Simulation summary

| crystal | symmetry | system | method | remark | highest zone-center phonon frequency [cm⁻¹] | experimental value |
|---|---|---|---|---|---|---|
| zinc-blende InP | F-43m | +2.4% shear strain between [110] and [001] | PET-MAD-S 1.6 (machine-learned potential) | without LO-TO splitting | 295 | InP (F-43m): highest zone-centre phonon 304 cm⁻¹ (at room temperature, by Raman scattering, on a single crystal) |
| LaY2LuO6 | P3m1 | - | SevenNet-0+D3(BJ) (machine-learned potential) | without LO-TO splitting | 542 | - |
| LuYZrTa | Pmm2 | - | SevenNet-l3i5 (machine-learned potential) | without LO-TO splitting | 141 | - |
| Cd2C | Fm-3m | - | DFT (PBEsol) | without LO-TO splitting | 166 | - |
| zinc silicon nitride | R3m | - | PET-MAD-S 1.6 (machine-learned potential) | without LO-TO splitting | 1013 | - |
| titanium ditelluride | - | 2D sheet | DFT (r2SCAN) | without LO-TO splitting | 269 | - |
| Li2O | Pn-3m | - | DFT (PBE) | doubtful; without LO-TO splitting | 735 | Li2O (antifluorite, Fm-3m): highest zone-centre phonon 520 cm⁻¹ (powder, Raman spectroscopy) |
| rock-salt yttrium antimonide | - | - | DFT (PBE) | without LO-TO splitting | 159 | - |
| ordered AlP0.4As0.6 | R3m | - | MACE-MPA-0+D3(BJ) (machine-learned potential) | without LO-TO splitting | 436 | - |
| CsVBr3 | P63/mmc | +4.5% biaxial strain in the (10-10) plane, other dimensions held | DFT (r2SCAN) | not the ground state; without LO-TO splitting | 253 | - |
| AlInO3 | R3c | - | MACE-MPA-0 (machine-learned potential) | without LO-TO splitting | 650 | - |
| VC | P-6m2 | -1% biaxial strain in the (0001) plane | WC | without LO-TO splitting | 555 | - |
| rock-salt scandium antimonide | - | - | DFT (PBEsol) | without LO-TO splitting | 221 | - |
| Ta2S5 | Cmmm | - | SevenNet-0 (machine-learned potential) | without LO-TO splitting | 414 | - |
| YSc6AlN8 | Pm | - | SevenNet-l3i5 (machine-learned potential) | without LO-TO splitting | 681 | - |
| PbAl2HfO6 | P4/mmm | - | MACE-MPA-0 (machine-learned potential) | without LO-TO splitting | 841 | - |
| IrPdNi2Si2Ge2 | Pm | - | PET-OMat-S (machine-learned potential) | without LO-TO splitting | 366 | - |
| RuCo2PtSi8 | P4/mmm | - | SevenNet-l3i5 (machine-learned potential) | doubtful: it relaxed to a cell whose proportions differ from the given one's by over 8%; without LO-TO splitting | 407 | - |
| AlBNAs | R3m | - | PET-OMat-S (machine-learned potential) | without LO-TO splitting | 827 | - |
| MnCo3 | P-6m2 | - | MACE-MPA-0 (machine-learned potential) | without LO-TO splitting | 188 | - |
| hcp hafnium | - | - | DFT (PBEsol) | without LO-TO splitting | 106 | - |
| rock-salt lanthanum antimonide | - | - | DFT (r2SCAN) | without LO-TO splitting | 122 | - |
| ZrTa2 | I4/mmm | -1.5% uniaxial strain along [001] | PET-MAD-S 1.6 (machine-learned potential) | without LO-TO splitting | 144 | - |
| ordered ZnSe0.5Te0.5 | P-4m2 | uniaxial [110] strain of +1% | Stillinger-Weber (force field) | without LO-TO splitting | 313 | - |
| ReMoO6 | P4/mbm | - | PET-OMat-S (machine-learned potential) | without LO-TO splitting | 1009 | - |
| nickel germanide | Pm-3m | - | WC | without LO-TO splitting | 145 | - |
| TaW3 | P2/m | - | DFT (PBE) | without LO-TO splitting | 204 | - |
| FeAuNi2 | Pmma | - | EAM (force field) | without LO-TO splitting | 253 | - |
| ordered Sn0.5Ge0.5S | Cm | - | DFT (PBE) | without LO-TO splitting | 237 | - |
| CuSe | P4/nmm | +2.4% biaxial strain in the (001) plane | DFT (LDA) | without LO-TO splitting | 241 | unstrained CuSe (hexagonal CuSe, P63/mmc): highest zone-centre phonon 262 cm⁻¹ (powder, micro-Raman spectroscopy) |
| w-boron nitride | P63mc | uniaxial [1-100] strain of -1.2% | DFT (PBE) | without LO-TO splitting | 1117 | unstrained BN (hexagonal, P63/mmc): highest zone-centre phonon 1370 cm⁻¹ (Lorentz oscillator parameters from literature infrared data) |
| RuSi2 | Fm-3m | - | DFT (PBEsol) | without LO-TO splitting | 268 | - |